Simulation summary

IrSn2 (Fm-3m) by HSEsol → a 6.293 angstrom; vs measured: a = 6.34 Å (fluorite, 298 K)
dinickel orthosilicate spinel by r2SCAN+D4 → mean atomic volume 9.2 Å³ per atom; vs measured: volume 9.30 Å³/atom (293 K, diffraction)
half-Heusler yttrium platinum antimonide, using the r²SCAN-relaxed structure by DD-RSH-CAM → calculated Eg (direct) 0.76 eV; vs measured: band gap 0.16 eV (high-temperature resistivity)
half-Heusler hafnium nickel stannide (F-43m) by optB88-vdW → shear modulus of a randomly oriented polycrystal 76.6 GPa, isotropic Young's modulus 192 GPa, ν_iso 0.254, elastic tensor component C11 241 GPa, elastic tensor component C12 74.5 GPa, elastic tensor component C13 74.5 GPa; vs measured: shear modulus 65.9 GPa (half-Heusler, isotropic polycrystal, printed as c44, RUS), Young's modulus 161.1 GPa (half-Heusler, polycrystal, RUS), Poisson's ratio 0.223 (half-Heusler, polycrystal, RUS)